DFT results

At the LDA level, rock salt calcium telluride in #225 shows a volume of 30.0 Å³ per atom. When it is measured, the volume is 31.93 Å³/atom (diffraction).